{"formula": "TeI4", "sg": "I41/amd", "case": "on the r2SCAN+rVV10 structure", "xc": "CAM-B3LYP", "calculated band gap [eV]": 4.6}
{"formula": "LiEuPSe₄", "sg": "Ama2", "case": "r2SCAN+rVV10 optimized structure", "measured": "band gap = 2.0 eV", "xc": "HISS", "calculated band gap [eV]": 1.9}
{"formula": "monoclinic GaTe", "sg": "C2/m", "case": "on the r2SCAN+rVV10 structure", "measured": "band gap = 1.8 eV (layered, 0 K)", "xc": "HSE06", "calculated band gap [eV]": 1.6}
{"formula": "brunogeierite (Fe₂GeO₄)", "case": "structure optimized with r2SCAN+U", "measured": "optical gap = 2.3 eV (spinel, single crystal, approximate, optical absorption edge)", "xc": "HSE06", "calculated band gap [eV]": 2.2}
{"formula": "SrBi₂O₆", "sg": "P-31m", "case": "geometry: r2SCAN", "measured": "optical gap = 1.93 eV (diffuse reflectance)", "xc": "an optimally tuned hybrid with spin-orbit coupling", "calculated band gap [eV]": 3.3}
{"formula": "BiMn2O5", "sg": "Pbam", "measured": "band gap = 1.2 eV (approximate value)", "xc": "HSE06, corrected for spin-orbit coupling", "calculated band gap [eV]": 2.9}
{"formula": "iridarsenite (IrAs₂)", "sg": "P2₁/c", "case": "geometry: r2SCAN", "measured": "optical gap = 1.0 eV (298 K, approximate)", "xc": "evGW0", "calculated band gap [eV]": 1.3}
{"formula": "zinc-blende GaN", "measured": "band gap = 3.3 eV (zincblende, 0 K)", "xc": "HSE06+D3", "calculated band gap [eV]": 3.2}
{"formula": "kosmochlor (NaCrSi₂O₆)", "xc": "PBE+D3", "calculated band gap [eV]": 2.2}
{"formula": "CsInTe₂", "sg": "C2/c", "measured": "CsInTe2 (I4/mcm): band gap = 2.16 eV", "xc": "r2SCAN0", "calculated band gap [eV]": 3.2}
{"formula": "B₆O", "sg": "R-3m", "xc": "MS2", "calculated band gap [eV]": 2.4}
{"formula": "V₄O₇", "sg": "P-1", "measured": "band gap = 0.15 eV", "xc": "vdW-DF-cx", "calculated band gap [eV]": 0.0}
{"formula": "Na₂In₂GeS₆", "sg": "Cc", "case": "r2SCAN+rVV10 optimized structure", "measured": "band gap = 3.17 eV (powder, 298 K, UV-vis diffuse reflectance)", "xc": "r2SCAN0", "calculated band gap [eV]": 4.3}
{"formula": "Tl₆SeI₄", "sg": "P4/mnc", "case": "r2SCAN+rVV10 optimized structure", "measured": "band gap = 1.86 eV (single crystal, indirect)", "xc": "HSE06 with spin-orbit coupling", "calculated band gap [eV]": 1.7}
{"formula": "Na₂CdGe₂Se₆", "sg": "Cc", "case": "r2SCAN+rVV10 optimized structure", "xc": "r2SCAN0", "calculated band gap [eV]": 3.4}
{"formula": "MnI₂", "sg": "P-3m1", "case": "at the r2SCAN+U+rVV10 geometry", "measured": "MnI2 (P-3m1): band gap = 4.4 eV (film, 1 layer, scanning tunnelling microscopy and spectroscopy)", "xc": "GLLB-SC", "calculated band gap [eV]": 4.3}
{"formula": "KNb₃O₈", "sg": "Cmcm", "measured": "optical gap = 3.06 eV (solid-state synthesis, photocatalyst powder)", "xc": "RPBE", "calculated band gap [eV]": 2.6}
{"formula": "spinel ZnCr₂Se₄", "measured": "optical gap = 1.28 eV (spinel, optical measurement)", "xc": "r2SCAN+D4", "calculated band gap [eV]": 0.6}
{"formula": "KB6", "sg": "Pm-3m", "xc": "r2SCANh", "calculated band gap [eV]": 0.0}
{"formula": "ThSi2-type BaGe₂", "measured": "BaGe2 (orthorhombic, Pnma): band gap = 1.0 eV", "xc": "MS2", "calculated band gap [eV]": 0.0}
{"formula": "scheelite SrWO4", "sg": "I41/a", "case": "on the r2SCAN structure", "xc": "DD-RSH-CAM with spin-orbit coupling", "calculated band gap [eV]": 7.9}
{"formula": "AgIO3", "sg": "Pca21", "case": "on the r2SCAN+rVV10 structure", "measured": "band gap = 3.4 eV (approximate value)", "xc": "HSE06 with spin-orbit coupling", "calculated band gap [eV]": 3.8}
{"formula": "ilmenite NiTiO₃", "xc": "MS2", "calculated band gap [eV]": 2.4}
{"formula": "demicheleite-(Br) (BiSBr)", "case": "r2SCAN+rVV10 optimized structure", "measured": "band gap = 1.88 eV (SbSI type)", "xc": "r2SCAN0", "calculated band gap [eV]": 3.5}